{"compound": "strontium lanthanum vanadium oxide (SrLaVO4)", "space_group": "I4mm, tetragonal", "method": "r2SCAN+U", "modulus of rigidity (G) [GPa]": 84.2, "Young's modulus E [GPa]": 214, "transverse contraction ratio": 0.27, "ρ [g/cc]": 5.98, "bulk modulus (K) [GPa]": 153, "A_U": 0.17}
{"compound": "C11H10ClNO2S", "space_group": "P-1, triclinic", "method": "r2SCAN+rVV10", "modulus of rigidity (G) [GPa]": 5.2, "Young's modulus E [GPa]": 13.5, "transverse contraction ratio": 0.30, "ρ [g/cc]": 1.53, "bulk modulus (K) [GPa]": 10.4, "A_U": 3.4}
{"compound": "titanium dioxide-II", "space_group": "Pbcn, orthorhombic", "method": "DFT (r2SCAN)", "modulus of rigidity (G) [GPa]": 93.7, "Young's modulus E [GPa]": 247, "transverse contraction ratio": 0.32, "ρ [g/cc]": 4.33, "bulk modulus (K) [GPa]": 228, "A_U": 0.26, "measured": "density 4.37 g/cm³ (srilankite), bulk modulus 206 GPa (quasi-hydrostatic compression in a laser-heated diamond anvil cell); TiO2 (rutile, P42/mnm): shear modulus 111 GPa, Young's modulus 290 GPa, Poisson's ratio 0.28"}
{"compound": "Sr-Ag-Au compound Sr5Ag2Au", "space_group": "I4/mcm, tetragonal", "method": "DFT (r2SCAN)", "modulus of rigidity (G) [GPa]": 10.6, "Young's modulus E [GPa]": 28.0, "transverse contraction ratio": 0.33, "ρ [g/cc]": 5.09, "bulk modulus (K) [GPa]": 26.7, "A_U": 0.15}
{"compound": "sodium beryllium antimonide (NaBeSb)", "space_group": "P6_3/mmc, hexagonal", "method": "DFT (r2SCAN)", "modulus of rigidity (G) [GPa]": 27.2, "Young's modulus E [GPa]": 65.4, "transverse contraction ratio": 0.20, "ρ [g/cc]": 3.68, "bulk modulus (K) [GPa]": 30.5, "A_U": 2.8, "measured": "density 3.71 g/cm³ (Ni2In type, directly measured density)"}
{"compound": "La6SiAs2Te3", "space_group": "C2/m", "method": "r2SCAN+rVV10", "modulus of rigidity (G) [GPa]": 36.0, "Young's modulus E [GPa]": 90.9, "transverse contraction ratio": 0.26, "ρ [g/cc]": 6.07, "bulk modulus (K) [GPa]": 63.7, "A_U": 1.6}
{"compound": "Sc-Pd-Cu compound Sc4Pd2Cu", "space_group": "R-3m, rhombohedral", "method": "DFT (r2SCAN)", "modulus of rigidity (G) [GPa]": 27.8, "Young's modulus E [GPa]": 75.6, "transverse contraction ratio": 0.36, "ρ [g/cc]": 5.55, "bulk modulus (K) [GPa]": 91.3, "A_U": 0.48}
{"compound": "barium oxide (Ba2O)", "space_group": "P4/nmm, tetragonal", "method": "r2SCAN+rVV10", "modulus of rigidity (G) [GPa]": 6.9, "Young's modulus E [GPa]": 18.6, "transverse contraction ratio": 0.34, "ρ [g/cc]": 3.94, "bulk modulus (K) [GPa]": 17.3, "A_U": 4.2}